When PbSiCSn (Cm) is calculated with PBEsol (remark: doubtful: the cell's symmetry or starting geometry may have kept it from a lower structure), the unit-cell edge length a is 27.18 angstrom, the unit-cell edge length b is 3.216 angstrom, the unit cell dimension c is 5.808 angstrom, the mass density is 7.343 g cm⁻³ and the ∠(a, c) of the conventional cell is 101.9 deg. We ran CHGNet 0.3.0 (machine-learned potential) on MgO (Fm-3m) and found that its volume is 10 Å^3/atom. In experiments on MgO (Fm-3m), the volume is 9.34 Å³/atom (296 K, diffraction). When Pt3SSe3Te2 (P3m1) (biaxial ε∥ = +1.5%, (0001) plane) is calculated with LDA (remark: doubtful), the density of states N(E) averaged over approximately EF ± 0.2 eV is 0.310 states/eV per atom. We ran MACE-MPA-0 (machine-learned potential) on YLa3N (Pm-3m) and found that its frequency of the lowest Γ-point optical mode (negative values denote imaginary frequencies) is 59.55 cm^-1. We ran r2SCAN on elpasolite ScKRb2F6 and found that its mass density is 3.330 g cm⁻³, its nearest-neighbor distance averaged over all atoms is 2.302 angstrom, its unit-cell edge length a is 9.029 angstrom and its mean bond length between the Sc site and its 6 nearest neighbours is 2.017 angstrom. In experiments on it, a = 9.019 Å (300 K, diffraction). We ran PBEsol on SnSiO3 (Cm) and found that its volume is 13 Å^3/atom. We ran RPBE on Mn2IrBa3O9 (R3m) (biaxial ε∥ = -4.5%, (0001) plane) and found that its computed band gap Eg is 0.0 eV. We ran PBE on CdTe (Fm-3m) (same cell size and shape as MnTe) and found that its nearest-neighbor distance averaged over all atoms is 2.882 angstrom and its mean bond length between the Cd site and its 6 nearest neighbours is 2.882 angstrom. We ran PBEsol on MgZn3SeTe3 (P3m1) (at 3 GPa) and found that its hole eff. mass (directional harmonic avg.) is 0.272 m0. When ordered In0.75Al0.25P0.25As0.75 (Pm) is calculated with PBE (remark: doubtful: it includes the strain energy of another functional's geometry), the formation energy per atom is -0.3 eV atom⁻¹. When Sn2Sc2O7 (Fd-3m) is calculated with PBE, the volume is 12 Å^3/atom. When PbGeTe2 (R3m) is calculated with MACE-MPA-0 (machine-learned potential), the volume is 31 Å^3/atom. When Al2Ir (P4/mmm) (uniaxially strained by +1.5% along [110]) is calculated with LDA, the density of states N(E) averaged over approximately EF ± 0.2 eV is 0.314 states/eV per atom and the average Fermi velocity is 8.626 10⁵ m/s. We ran r²SCAN+rVV10 on SnCuO3 (R32) and found that its net magnetic moment μ is 0.2 μB/atom. We ran PBE on NaI (Pm-3m) and found that its mass density is 3.707 g cm⁻³, its nearest-neighbor distance averaged over all atoms is 3.520 angstrom, its unit-cell edge length a is 4.065 angstrom and its mean bond length between the Na site and its 8 nearest neighbours is 3.520 angstrom. Experiment gives NaI (Fm-3m) a density of 3.67 g/cm³ (undoped). When rutile SnO2 (biaxial ε∥ = +2%, (001) plane) is calculated with rigid-ion Morse (force field), the volume is 12 Å^3/atom. In experiments on unstrained SnO2 (P42/mnm), the volume is 11.91 Å³/atom (diffraction). We ran LDA on BAlAsSb (Pmm2) and found that its volume is 20 Å^3/atom. We ran MACE-MPA-0 (machine-learned potential) on TiNbS4 (Pmn2_1) (remark: doubtful: it relaxed to a cell whose proportions differ from the given one's by over 8%) and found that its formation energy per atom is -1.0 eV atom⁻¹. We ran r2SCAN on Ba2ZrTiO6 (P4/mmm) (-2% biaxial strain in the (110) plane) and found that its strain along the (110) plane normal is 1.311 %. We ran PBE on Na2IrO3 (C2/m) (+0.75% uniaxial strain along [100]) and found that its density of states N(E) averaged over approximately EF ± 0.4 eV is 0.470 states/eV per atom, its DOS spin polarization near EF is -42.16 %, its largest local magnetic moment (spin contribution) is 0.608 μ_B, its energy relative to the unstrained structure is 0.210 meV atom⁻¹ and its stress along the uniaxial loading direction (positive for tension) is 1.081 GPa. In experiments on unstrained Na2IrO3 (C2/m), the ordered moment is 0.22 μB (for Ir, zigzag order, neutron diffraction). We ran r2SCAN on Ga2Y (P6/mmm) (uniaxially strained by +1.5% along [0001]) (remark: doubtful: two programs disagree under PBEsol) and found that its stress along the uniaxial loading direction (positive for tension) is 1.915 GPa. When AlInO3 (Cm) is calculated with MACE-MPA-0 (machine-learned potential) (remark: without LO-TO splitting), the ω_max(Γ) is 690 cm^-1. When SnSrO3 (Cmmm) (same cell size and shape as SrTiO3) is calculated with PBEsol, the computed band gap Eg is 2.4 eV. Measurements on unstrained SnSrO3 (Pnma) find a band gap of 4.1 eV. We ran LDA on ScGaAlN3 (P3m1) and found that its bulk modulus B0 is 247 GPa. We ran r²SCAN+rVV10 on CdI2-type FeI2 (uniaxially strained by +1% along [11-20]) and found that its mean transverse normal strain is -0.240 %. When SnLa3 (Pm-3m) is calculated with PET-MAD-S 1.6 (machine-learned potential), the Hill shear modulus is 11.32 GPa, the Young's modulus (Voigt–Reuss–Hill average) is 31.29 GPa, the elastic stiffness coefficient c11 is 52.34 GPa, the elastic stiffness coefficient c12 is 40.30 GPa, the elastic stiffness coefficient c44 is 17.25 GPa and the polycrystalline Poisson's ratio ν (Hill average) is 0.382. When α-Si3N4 is calculated with PBEsol, the formation energy per atom is -1.3 eV atom⁻¹. Experimentally, it has a formation enthalpy of -828.7 kJ/mol (powder, 298.15 K, fluorine combustion calorimetry). When zinc-blende GaN (F-43m) (+2.25% uniaxial strain along [111]) is calculated with PBE, the unit-cell edge length a is 4.573 angstrom, the mass density is 5.817 g cm⁻³, the nearest-neighbor distance averaged over all atoms is 1.974 angstrom, the shortest Ga nearest-neighbour distance is 1.974 angstrom, the maximum first-shell Ga–neighbour separation r_max is 1.998 angstrom and the mean transverse normal strain is -0.347 %. Experiment gives unstrained GaN (3C, F-43m) a = 4.52 Å (298 K). Experiment gives unstrained GaN (zincblende, F-43m) a density of 6.095 g/cm³. We ran r2SCAN on NaLiSn4As4 (P2/m) (+1.6% biaxial strain in the (001) plane) and found that its computed band gap Eg is 0.0 eV. We ran LDA on Zr2LaNaO6 (Amm2) (remark: doubtful: it includes the strain energy of another functional's geometry) and found that its formation energy per atom is -3.5 eV atom⁻¹. When an isolated sheet of ordered BiBr1.5I1.5 (uniaxial strain εyy = +4.8%, y in-plane and ⊥ shortest lattice vector) is calculated with HSE06@PBE (remark: doubtful), the E_vac − E_CBM is 4.0 eV. We ran PBEsol on Sn5S4Te (I4/m) and found that its formation energy per atom is -0.4 eV atom⁻¹.